DFT results

GLLB-SC gives SnMgSeTe [#186] a computed min. direct gap of 2.026 eV.
evGW0@r2SCAN gives Hf2PtS2Se4 [Cm] a computed min. direct gap of 1.839 eV.
LDA gives Sn2PtS6 [#12] ((001)-plane biaxial strain: -1.5%) a computed min. direct gap of 1.476 eV.
PBEsol predicts that K4In4As3P [#1] has a computed min. direct gap of 0.689 eV.
PBEsol gives ordered Mg0.6Hg0.4S [#119] (same cell size and shape as Mg3Hg2Se5) a computed min. direct gap of 0.719 eV.
HSE06 predicts that ZnV2O6 [#5] (uniaxial [100] strain of -1%) has a computed min. direct gap of 4.148 eV. As measured, unstrained ZnV2O6 (C2/m) has a smallest direct gap of 2.6 eV (powder, diffuse reflectance).
PBEsol predicts that Zn2OCl2 [#70] (+1.5% strain along the [001] axis, no transverse cell relaxation) has a computed min. direct gap of 2.263 eV.
HSE06 predicts that Zn4S2SeTe [Pm] (-0.8% biaxial strain in the (001) plane) has a computed min. direct gap of 1.640 eV, a hole effective mass (harmonic mean over directions) of 0.335 m₀, an elastic strain energy of 1.060 meV/atom and a mean in-plane stress (negative in compression) of -0.939 GPa.
HSE06 predicts that Sn3GeSi10 [#160] has a computed min. direct gap of 0.738 eV.
DD-r2SCANH gives Pb5GeO8 [#2] a computed min. direct gap of 3.790 eV.
LAK predicts that NaZnPbSb [#216] (remark: doubtful: the gap is so narrow that the bands may be crossed or inverted) has a computed min. direct gap of 0.532 eV.
r²SCAN gives TlNbO4 [#13] (same cell size and shape as InNbO4) a computed min. direct gap of 2.952 eV.
HSEsol predicts that β-Bi2O3 (uniaxial [110] strain of +1%) has a computed min. direct gap of 2.747 eV. Experimentally, unstrained Bi2O3 (β, tetragonal, P-421c) has a band gap of 2.58 eV.
HSE06 gives UCd2O5 [#15] ((001)-plane biaxial strain: +3%) a computed min. direct gap of 3.830 eV and a hole effective mass (harmonic mean over directions) of 2.123 m₀.
HSE06 gives Cu2ZnGeS4 [P-42m] (on the lattice of Cu2ZnSnS4) a computed min. direct gap of 1.206 eV. Experimentally, unstrained Cu2ZnGeS4 (Pmn21) has a smallest direct gap of 2.38 eV (300 K, electrolyte electroreflectance).
MS1 predicts that AuSbO2 [#166] (remark: doubtful: the gap is so narrow that the bands may be crossed or inverted) has a computed min. direct gap of 1.618 eV.
HSE06 predicts that AgNaZn3O4 [Cm] has a computed min. direct gap of 1.849 eV.
GW (G₀W₀@r2SCAN) predicts that a two-dimensional (2D) nanosheet of ordered GeSe0.75Te0.25 has a computed min. direct gap of 1.360 eV.
r²SCAN gives ordered RuSi0.75Ge0.25 [#146] a computed min. direct gap of 0.361 eV.
HSE06 gives NaFeO3 [R-3] a computed min. direct gap of 2.648 eV and a maximum site-projected spin moment of 2.811 μ_B.
HSE06 predicts that In6S7 [P21/m] (-0.75% biaxial strain in the (001) plane) has a computed min. direct gap of 0.805 eV. Experimentally, unstrained In6S7 (P21/m) has a band gap of 0.64 eV (single crystal, electrical conductivity and Hall coefficient against temperature).
HSE06 predicts that zinc-blende Si0.5Sn0.5 (ε_biax = +1.5% in the (111) plane, all other strains zero) has a computed min. direct gap of 1.090 eV, a hole effective mass (harmonic mean over directions) of 0.121 m₀, an elastic strain energy of 5.970 meV/atom and a mean in-plane stress (negative in compression) of 2.326 GPa.
RS-DDH gives Ca2AuO2Cl [#166] ((0001)-plane biaxial strain: +2%) a computed min. direct gap of 4.901 eV.
HSE06+D3 gives C2HgN2Te2 [#12] a computed min. direct gap of 2.412 eV and a hole effective mass (harmonic mean over directions) of 0.839 m₀.
HSE06 predicts that HfSSe [P63mc] (-0.75% uniaxial strain along [1-100]) has a computed min. direct gap of 2.354 eV.
HSE06 predicts that Al6N2P3As [#8] has a computed min. direct gap of 1.204 eV.
SCAN0 gives Cu2CdSnSe4 [I-4] (on the lattice of Cu2ZnSnSe4) a computed min. direct gap of 1.400 eV. Measurements on unstrained Cu2CdSnSe4 (tetragonal, I-42m) find a band gap of 0.96 eV.
HSE03 predicts that Y2Si2Se7 [#12] has a computed min. direct gap of 1.682 eV.
DD-r2SCANH gives Pb3Be3S2Se4 [#8] (uniaxial [010] strain of +1.5%) a computed min. direct gap of 2.166 eV and a median optical transition energy of 5.451 eV.
HSE06 predicts that chalcopyrite CuBSe2 ((100)-plane biaxial strain: +0.5%) has a computed min. direct gap of 2.451 eV, a median optical transition energy of 6.290 eV, an elastic strain energy of 0.864 meV/atom and a mean in-plane stress (negative in compression) of 0.785 GPa.
DD-RSH-CAM gives MgHgSn2O6 [#146] a computed min. direct gap of 3.663 eV.
TPSSh gives Mg2Hg2STe3 [#156] a computed min. direct gap of 0.317 eV.